Calculated properties

* Sn2BiNbO6 (R3, no. 146), two-dimensional structure, 2-layer slab: MS2 calculated band gap 1.82 eV
* cubic antiperovskite Ba3NAs: DFT-PBEsol volume 30.5 Å³ per atom
* Pd6ZnPb (P4/mmm, no. 123), aluminum-for-lead substitution (AlPb), 1/4 substitution: DFT (LDA) (remark: doubtful: it includes the strain energy of another functional's geometry) substitution energy -1.65 eV
* hcp Co (P63/mmc), (10-10) surface, 6.5 Å film: DFT-PBE mean distance to the nearest neighbour 2.435 Å, distance between the film's outermost nuclei 4.874 Å, shortest distance between two atoms 2.428 Å
* rutile VO2, (100) face, slab thickness = 4.6 Å: DFT (LDA) net magnetic moment 0.33 μB per atom
* Na2TeO3 (P-3, no. 147): SCAN volume 14.8 Å³ per atom [experiment: Na2TeO3 (P21/c): volume 14.67 Å³/atom (diffraction)]
* LaMn2Si2 (I4/mmm), Ga substituting for Si, 1 in 10: DFT-PBE density of states within about 0.4 eV of the Fermi level 0.715 states/eV per atom, spin polarisation near the Fermi level -25.16 %, net spin moment of the cell 18.55 μB, largest spin moment on one atom 2.037 μB
* VSn2S2Se4 (C2/m, no. 12), two-dimensional structure, 2-layer slab: MS2 (remark: doubtful: the cells may differ in a second way, such as a distortion that only some of them made, so their differences needn't come from the stated change) largest spin moment on one atom 1.168 μB
* CsICl2 (R-3m, no. 166), (10-10) face, slab thickness = 7.2 Å: DFT (LDA) ionization potential 6.08 eV
* FePt4Ni3 (P-4m2, no. 115), neutral vacant iron site (VFe), simulation box of 32 atoms: DFT (LDA) mean outward shift of the defect site's first shell of neighbours -0.018 Å, largest shift of a host atom 0.035 Å
* Ru3IrO8 (Pmmm, no. 47), nitrogen-for-oxygen substitution (NO) (site 2 of 4), 12.5% N doping: DFT (LDA) density of states within about 0.4 eV of the Fermi level 0.616 states/eV per atom
* GeSSe (P2/m, no. 10), two-dimensional structure, 4-layer slab: PBE+D3 density of states within about 0.2 eV of the Fermi level 0.110 states/eV per atom
* TaVC2 (P4/mmm, no. 123), (110) face, slab thickness = 6.5 Å: WC density of states within about 0.2 eV of the Fermi level 0.635 states/eV per atom
* Li2VO2F (C2/m, no. 12), (100) face, slab thickness = 8.8 Å: r2SCAN+D3(BJ) surface energy 2.37 J/m²
* Y2Pd2Pb (P4/mbm), (100) surface, 11.6 Å film: DFT-PBEsol calculated band gap 0.00 eV
* C14 SrMg2, (10-10) face, slab thickness = 11.2 Å: DFT-PBE density of states within about 0.2 eV of the Fermi level 0.905 states/eV per atom
* ordered Sn0.2Si0.8C (R3m, no. 160), neutral vacant tin site (VSn), simulation box of 40 atoms: DFT (LDA) mean outward shift of the defect site's first shell of neighbours -0.033 Å, largest shift of a host atom 0.158 Å
* NaAg2CuI4 (P-42m): DFT-PBE bulk modulus 23 GPa
* CrSn2 (P6_422, no. 181), (0001) face, slab thickness = 5.0 Å: DFT (LDA) net magnetic moment 1.24 μB per atom
* Li2GaAlO4 (C2/m), (010) surface, 7.1 Å film: DFT-r2SCAN ionization potential 6.08 eV
* Bi2O2Se (I4/mmm), neutral O vacancy, 25-atom cell, from the pure elements: DFT-PBE formation energy 3.08 eV
* Ta2WMo2 (Cm, no. 8), (010) face, slab thickness = 6.8 Å: DFT-PBE surface energy 2.88 J/m²
* FeCo6Pt7 (P4/mmm, no. 123): DFT-PBE lattice constant a 2.700 Å, lattice constant c 26.14 Å
* cubic BaF2 (Fm-3m): PBE0 calculated widest gap near the Fermi level 9.340 eV, calculated gap between filled and empty levels 9.340 eV [experiment: band gap 10.59 eV (fluorite, low temperature)]